Tl₄Nb₂S₁₁ in P1̄, geometry: r2SCAN-rVV10 | LC-ωPBE | calculated minimum direct band gap: 6.46 eV
delta-dierbium trisulfide in P2₁/m | HSEsol (remark: 4f levels left out) | calculated minimum direct band gap: 2.13 eV [observed: band gap = 2.58 eV (monoclinic, single crystal)]
Ba5(BO3)3F in Pnma | HSE06+D3 | calculated minimum direct band gap: 5.85 eV [observed: optical gap = 5.3 eV (orthorhombic, Sr5(BO3)3F type, single crystal, 300 K, optical absorption)]
monoclinic sodium metathioantimonite, r2SCAN-optimized structure | CAM-B3LYP | calculated minimum direct band gap: 4.13 eV [observed: NaSbS2 (alloy, Fm-3m): smallest direct gap = 2.0 eV (film, optical absorption)]
Na₃Sn₂ClF₆ in R3̄c | PBE0 | calculated minimum direct band gap: 5.29 eV
β-silver monoiodide | HSE06, corrected for spin-orbit coupling | calculated minimum direct band gap: 2.26 eV [observed: band gap = 2.8 eV]
Rb2ZrF6 in P-3m1 | vdW-DF-cx | calculated minimum direct band gap: 7.01 eV
α-hexaboron monoxide | r2SCAN | calculated minimum direct band gap: 2.12 eV
c-Zr3N4 in I-43d | PBE0 | calculated minimum direct band gap: 2.25 eV [observed: band gap = 1.6 eV (cubic Th3P4 type, direct; spectroscopy combined with theory, soft X-ray spectroscopy)]
CsTmCdTe₃ in Cmcm, geometry: r2SCAN-rVV10 | G0W0 from PBE (remark: 4f levels left out) | calculated minimum direct band gap: 2.69 eV [observed: band gap = 2.01 eV (orthorhombic)]
BaIn2O4 in P21/c | revPBE+D3 | calculated minimum direct band gap: 1.39 eV [observed: band gap = 2.8 eV (monoclinic, powder, diffuse reflectance)]
CuFeSe₂ (copper iron diselenide) in P4̄2m | vdW-DF3-opt2 | calculated minimum direct band gap: 0.48 eV